Bi2Mo2O9 (P21/c) / DFT (PBE) / ΔE_f: -1.74 eV per atom
NiMn (P4/mmm, #123) / LAK / atomic volume: 13.2 Å3/atom [experimental value: volume 11.89 Å³/atom (diffraction)]
CaMn2O4 (Pbcm) / optB88-vdW (remark: in its own antiferromagnetic order) / magnetic moment per atom: 0.00 Bohr magnetons per atom
zero-dimensional perovskite PbCs₄Br₆ (R3̄c, #167), structure relaxed with r2SCAN+rVV10 / G0W0 and the Bethe-Salpeter equation, for the lowest exciton, which may be dark or indirect / calculated optical bandgap: 5.04 eV [experimental value: optical gap 3.6 eV (powder, 295 K, diffuse reflectance)]
K₂HgC₄N₄ (Fd3̄m, #227) / r²SCAN+rVV10 / ΔE_f: 0.00 eV per atom [experimental value: formation enthalpy -32.2 kJ/mol]
β-pyrochlore Os₂KO₆ / DFT (PBEsol) / atomic volume: 14.3 Å3/atom [experimental value: volume 14.25 Å³/atom (diffraction)]
orthorhombic SrPbO3 (Pnma) / optB86b-vdW / atomic volume: 15.0 Å3/atom [experimental value: volume 14.54 Å³/atom (diffraction)]
Ni3S2 (R32) / LAK / ΔE_f: -0.35 eV per atom [experimental value: formation enthalpy -210 kJ/mol, or -0.43 eV/atom]
hauerite (MnS2) (Pa-3) / B3LYP / atomic volume: 19.9 Å3/atom [experimental value: volume 18.76 Å³/atom (diffraction)]
hexagonal AlCe₃ / r²SCAN+rVV10 / crystal cohesive energy: 4.38 eV per atom
OsSb₂ (Pnnm, #58) / revPBE / calculated direct band gap: 0.76 eV
karrooite (Ti₂MgO₅) (Cmcm, #63) / r²SCAN+rVV10 / atomic volume: 11.3 Å3/atom [experimental value: volume 11.37 Å³/atom (diffraction)]
MoAg₂I₄O₁₄ (C2/c, #15) / DFT-LDA / cell parameter a: 11.947 angstrom / cell parameter along the b axis: 5.513 angstrom / unit-cell parameter c: 17.049 angstrom / lattice angle β: 98.70 deg
NiGd (Cmcm, #63) / r²SCAN0 / cell parameter a: 3.657 angstrom / cell parameter along the b axis: 10.279 angstrom / unit-cell parameter c: 4.360 angstrom [experimental value: a = 3.778, b = 10.334, c = 4.238 Å (295 K, on the paper's own axes)]
ZnCr2O4 (Fd-3m) / RPBE / ΔE_f: -1.75 eV per atom [experimental value: formation enthalpy -1548.1 kJ/mol (298 K)]
BaNd2ZnO5 (I4/mcm) / HSEsol / high-frequency dielectric constant ε_∞: 4.21
zircon-type VHoO₄ / rev-vdW-DF2 / bulk modulus: 141 GPa [experimental value: bulk modulus 143 GPa (powder, high-pressure X-ray diffraction in argon)]
Pt₃Co (Pm3̄m, #221) / HSE06+D3 / polycrystalline shear modulus G: 107 GPa / isotropic Young's modulus: 283 GPa / ν (polycrystalline): 0.320 / single-crystal elastic constant C11: 357 GPa / single-crystal elastic constant C12: 214 GPa / single-crystal elastic constant C13: 214 GPa [experimental value: C11 297 GPa (L12 ordered (Cu3Au type), single crystal, 300 K, inelastic neutron scattering)]
GaF3 (R-3c) / RPBE / cell parameter a: 5.247 angstrom / unit-cell parameter c: 13.390 angstrom [experimental value: a = 5.012, c = 12.99 Å (293 K, diffraction)]
YbP (Fm-3m) / OFR2 / atomic volume: 21.4 Å3/atom [experimental value: volume 21.39 Å³/atom (diffraction)]
vacancy-ordered double perovskite Cs₂TeBr₆ (Fm3̄m, #225), structure relaxed with r2SCAN+rVV10 / CAM-B3LYP / calculated VBM–CBM gap: 4.88 eV [experimental value: optical gap 1.9 eV (powder, absorption edge)]
Fe₂YbO₄ (R3̄m, #166) / B3LYP / cell parameter a: 3.479 angstrom / unit-cell parameter c: 25.070 angstrom [experimental value: a = 3.452 Å ((1,1)-type)]
Na2Mg(CO3)2 (R-3) / B3LYP / bulk modulus: 67 GPa [experimental value: bulk modulus 68.6 GPa (single crystal, synchrotron single-crystal XRD in a diamond-anvil cell)]
HfRh (Pm-3m) / DFT (PBEsol) / magnetic moment per atom: 0.00 Bohr magnetons per atom
CuN3 (I41/a) / r²SCAN+D4 / atomic volume: 11.7 Å3/atom
Zn₂MoO₇Te (P2₁, #4) / r2SCAN meta-GGA / ΔE_f: -1.70 eV per atom
MgBr₂ (P3̄m1, #164) / DFT (PBE) / ΔE_f: -1.51 eV per atom [experimental value: formation enthalpy -524.2 kJ/mol, or -1.811 eV/atom (powder, 298 K, solution calorimetry)]
Mn₂O₃ (Pbca, #61) / BEEF-vdW / atomic volume: 10.8 Å3/atom [experimental value: volume 10.44 Å³/atom (diffraction)]
szomolnokite (FeSO4·H2O) (C2/c) / HSE06 hybrid DFT / bulk modulus: 48 GPa [experimental value: bulk modulus 45 GPa (high-pressure diffraction)]
L12 Al₃Sc / HSE06+D3 / atomic volume: 16.2 Å3/atom
NaCl-type NaI / r²SCAN0 / static k value: 7.0 [experimental value: static permittivity 7.28 (298 K)]
ilmenite NiTiO3 (R-3), on the r2SCAN+U structure / r²SCAN+U with independent particles and HSE06's gap, at 589 nm / refractive index n: 2.32 / optical birefringence: 0.137